First-principles data

Within DFT-PBEsol, InGaAlP3 (Cm) (+0.8% biaxial strain in the (100) plane) is found to have an average volume per atom of 22 A^3/atom.
Experimentally, HfPt (Pm-3m) has a volume of 16.85 Å³/atom (diffraction). Within CHGNet 0.3.0 (machine-learned potential), B2 HfPt is found to have an average volume per atom of 18 A^3/atom.
CdMg₂CuO₄ (No. 25) (6 GPa) was studied in PBE+rVV10L, where its N(E) within ~0.2 eV of EF equals 0.233 states/eV per atom.
PdAu₆BiIn₂ (No. 156) was studied in MACE-MPA-0 (machine-learned potential), where its average volume per atom equals 22 A^3/atom.
Within Stillinger-Weber (force field), Zn₃S₂Te (No. 119) is found to have an average volume per atom of 23 A^3/atom.
ordered Si₀.₅Ge₀.₅ (No. 194) was studied in GFN1-xTB (tight binding), where its N(E) within ~0.2 eV of EF equals 0.463 states/eV per atom, its avg. Fermi velocity vF equals 6.431 10⁵ m/s, its VRH shear modulus G equals 33.81 GPa, its Young's modulus (Voigt–Reuss–Hill average) equals 91.55 GPa and its energy relative to the Cm phase equals 382.7 meV/atom.
Within PET-OMat-S (machine-learned potential), ordered W₀.₂₅Mo₀.₇₅N (No. 10) is found to have a bulk elastic modulus of 347 GPa.
BaCaTi2O6 (I-42m) was studied in hybrid DFT (HSE06), where its computed Eg equals 3.5 eV.
InSc₂N₃ (No. 164) was studied in DFT (LDA), where its computed Eg equals 0.9 eV.
Within hybrid DFT (HSE06), Cd₃ZnTe₂Se₂ (No. 6) is found to have a computed Eg of 1.4 eV.
CaSrTi₂O₆ (No. 99) was studied in SevenNet-0 (machine-learned potential), where its formation enthalpy equals -3.2 eV atom⁻¹.
AgCu2Sn (F-43m) was studied in PET-OMAD-S (machine-learned potential) (remark: without LO-TO splitting), where its top zone-centre optical mode equals 163 cm^-1.
Ag₂PdSn (No. 6) was studied in DFT (r2SCAN), where its min. Sn–1NN distance equals 2.800 Å and its longest Sn bond length in the first coordination shell equals 3.119 Å.
Within DFT (LDA), CuGaO₂ (No. 99) is found to have a N(E) within ~0.2 eV of EF of 0.333 states/eV per atom and an avg. Fermi velocity vF of 5.441 10⁵ m/s.
Within DFT (r2SCAN), Ac₂ZnSn (No. 225) is found to have a formation enthalpy of -0.5 eV atom⁻¹.
WReS₄ (No. 187) (1 GPa) was studied in rVV10, where its lattice parameter along the a axis equals 3.228 Å, its c equals 12.11 Å, its theoretical density equals 7.572 g/cm³, its average nearest-neighbour interatomic distance equals 2.430 Å and its ⟨d⟩ from the S site to its 3 NNs equals 2.430 Å.
An isolated sheet of SnGeBi₄Te₈ (uniaxial ΔL/L0 = +0.75% along the in-plane direction orthogonal to a shortest lattice vector) was studied in DFT-PBE, where its mh* (harmonic average over directions) equals 0.672 mₑ, its strain energy equals 0.257 meV/atom and its 2D uniaxial stress σ (positive in tension) equals 0.514 N/m.
Within CHGNet 0.3.0+D3(BJ) (machine-learned potential), Al₄TeSe₂S (No. 156) is found to have an average volume per atom of 24 A^3/atom.
Within DFT (LDA), In2AlPAs2 (I-4m2) is found to have a formation enthalpy of -0.3 eV atom⁻¹.
Within PET-OMat-S (machine-learned potential), TiNbC₂ (No. 123) is found to have an average volume per atom of 11 A^3/atom.
Li₂AgIn (No. 225) was studied in PET-OMAD-S (machine-learned potential) (remark: without LO-TO splitting), where its top zone-centre optical mode equals 373 cm^-1.
AuHg3 (Pm-3m) was studied in DFT-PBE, where its average volume per atom equals 23 A^3/atom.
ScTaO₄ (No. 4) was studied in DFT-PBE, where its average volume per atom equals 11 A^3/atom.
ordered Ge₀.₅Si₀.₅O₂ (No. 20) ([010]–[100] shear strain: +3.6%) was studied in DFT-PBEsol, where its computed minimum direct band gap equals 3.982 eV.